DFT results

We ran BLYP on tetragonal Mg₅PdSn in P4/mmm and found that its density of states within about 0.2 eV of the Fermi energy is 0.284 states/eV per atom.

We ran r2SCAN meta-GGA on InAlN2 in P3m1 (remark: without LO-TO splitting) and found that its highest phonon wavenumber at q = 0 (without LO–TO splitting) is 726 cm-1.

When monoclinic Y₆AlGaSe₄ in C2/m is calculated with rMS-RPBEl (remark: doubtful: it includes the strain energy of another functional's geometry), the ΔH_mix relative to Y₃GaSe₂ (Immm) and Y₃AlSe₂ (Immm) is 1.483 meV/atom.

When BaSbO3 (breathing-distorted cubic perovskite, Fm-3m) is measured, the smallest direct gap is 2.54 eV (powder, 300 K, diffuse reflectance spectroscopy). We ran HSE12s on BaSbO3 in R-3 and found that its computed band gap is 1.6 eV.

In experiments on Se (R-3), the volume is 27.51 Å³/atom (diffraction). When rhombohedral elemental selenium in R-3 is calculated with vdW-DF3-opt2, the mean atomic volume is 26 Å³ per atom.

When monoclinic CsRbLi₂BrCl₃ in Cm is calculated with HSE06 hybrid DFT, the lattice constant a is 15.00 Å, the b-axis length is 4.205 Å, the cell length c is 7.637 Å, the mass per unit volume is 2.885 g/cm³, the mean nearest-neighbour (NN) spacing is 2.666 Å and the conventional-cell β is 90.36 degrees.

We ran HSE12 on cubic TiNH in F-43m and found that its computed band gap is 1.6 eV.

When rhombohedral CdHg₃Se₃Te in R3m is calculated with vdW-DF3-opt1, the formation energy is -0.2 eV/atom.